Task: estimate the DFT-r2SCAN result for NaIOF2 (space group Cmc21).
Answer: volume 17.9 Å³ per atom

Task: estimate the r²SCAN+rVV10 result for monoclinic PtLi2P2 (space group No. 14).
Answer: energy of formation -0.83 eV per atom

Task: estimate the DFT-HSE06 result for orthorhombic Hf3O4F4 (space group No. 65).
Answer: energy of formation -3.77 eV per atom

Task: estimate the r²SCAN+rVV10 result for orthorhombic NiScP (space group No. 62).
Answer: density 5.43 g/cm³, energy above competing phases -75 meV/atom, cohesive energy 5.52 eV/atom and states at Fermi level 0.05 per eV per atom

Task: estimate the r²SCAN+rVV10 result for monoclinic InTlCs2Cl6 (space group No. 14).
Answer: highest vibration at Γ, without the longitudinal shift 282 cm⁻¹, strongest Raman line between 120 and 400 cm⁻¹ 282 cm⁻¹, scattering efficiency of the strongest Raman line between 120 and 400 cm⁻¹ 726.4 10⁻⁹ per cm and steradian, scattering efficiency of all the Raman lines between 120 and 400 cm⁻¹, longitudinal ones aside 1060.9 10⁻⁹ per cm and steradian and share of the strongest Raman line between 120 and 400 cm⁻¹ in the spectrum's area 61 %

Q: What does DD-r²SCANH with spin-orbit coupling give for rhombohedral yttrium oxyfluoride (space group No. 166)?
A: The excess of the least direct gap over the band gap by DD-r2SCANH is 0.00 eV.

Task: estimate the DFT-HSE06 result for monoclinic HfKCsO3 (space group No. 9).
Answer: calculated least direct gap 5.29 eV and calculated band gap with spin-orbit coupling 5.25 eV

Q: What does r²SCAN+rVV10 give for rhombohedral SnBa3S4 (space group No. 160)?
A: The density-of-states mass of the electrons is 2.20 mₑ, the electron mass in the lightest direction is 0.75 mₑ, the electron mass in the heaviest direction is 0.93 mₑ, the electrons' distance to the next band at their edge is 0.10 eV, the density-of-states mass of the holes is 0.41 mₑ and the hole mass in the lightest direction is 0.36 mₑ.

Task: estimate the DFT-r2SCAN result for cubic trisodium phosphate (Na3PO4) (space group No. 198).
Answer: density 2.73 g/cm³, energy above competing phases 54 meV/atom and cohesive energy 4.56 eV/atom
When Na3PO4 (P-421c) is measured, the cohesive energy is 3550.7 kJ/mol (298 K).

Q: What does r²SCAN+rVV10 give for monoclinic NiFeP4 (space group No. 4)?
A: The net moment is 0.00 μB per atom.

Task: estimate the DFT-r2SCAN result for sanbornite (barium disilicate).
Answer: net moment 0.00 μB per atom

Q: What does r²SCAN+rVV10 give for CsAlTe2 (space group C2/c)?
A: The net moment is 0.00 μB per atom.

Q: What does DFT-r2SCAN give for hexagonal BeLaGe (space group No. 187)?
A: The largest atomic moment is 0.21 μB, the magnetisation is 0.14 T, the size of the spin polarisation at Fermi level is 33 % and the lead of parallel spins over the best other order is 50.9 meV per magnetic atom.

Q: What does r²SCAN+rVV10 give for orthorhombic cesium oxide (Cs2O) (space group No. 60)?
A: The volume is 30.5 Å³ per atom.
In the lab, Cs2O (R-3m) shows a volume of 33.10 Å³/atom (diffraction).

Q: What does r²SCAN+rVV10 give for orthorhombic CdAg2SiO4 (space group No. 33)?
A: The net moment is 0.00 μB per atom.

Q: What does PBE+D3 give for trigonal ZrICl (space group No. 156)?
A: The density is 5.54 g/cm³ and the states at Fermi level is 0.41 per eV per atom.

Task: estimate the DFT-HSE06 result for monoclinic ordered Sr0.5Ca0.5I0.5Br1.5 (space group No. 7).
Answer: calculated band gap 5.18 eV

Q: What does r²SCAN+rVV10 give for monoclinic ScHg2CsCl6 (space group No. 12)?
A: The density is 4.90 g/cm³ and the cohesive energy is 3.20 eV/atom.

Q: What does a fit to the RPA's screening (on r²SCAN's bands) give for monoclinic TlCsSeS2 (space group No. 9)?
A: The inverse range of the screening is 1.19 Å⁻¹.

Q: What does DFT-HSE06 give for monoclinic MoTiHg3O2F8 (space group No. 7)?
A: The calculated least direct gap is 3.31 eV.

Q: What does derived from VASP (r²SCAN) and from harmonic phonons (PBEsol) give for tetragonal Be2NbB2 (space group No. 139)?
A: The harmonic heat capacity per volume at 298 K by PBEsol is 3.05 MJ/(m³·K).

Q: What does DFT-r2SCAN give for tetragonal Sc2Ba3O5S (space group No. 123)?
A: The energy of formation is -3.26 eV per atom.

Q: What does r²SCAN+rVV10 give for orthorhombic GeAsP (space group No. 36)?
A: The density-of-states mass of the electrons is 2.36 mₑ, the electron mass in the lightest direction is 0.76 mₑ, the electron mass in the heaviest direction is 1.13 mₑ, the electrons' distance to the next band at their edge is 0.38 eV, the density-of-states mass of the holes is 2.17 mₑ and the hole mass in the lightest direction is 0.40 mₑ.

Task: estimate the DFT-PBEsol result for tetragonal PtBaRa7 (space group No. 107).
Answer: logarithmic mean energy of the phonons that couple 4.5 meV and product of λ and the phonons' mean square energy 4 meV²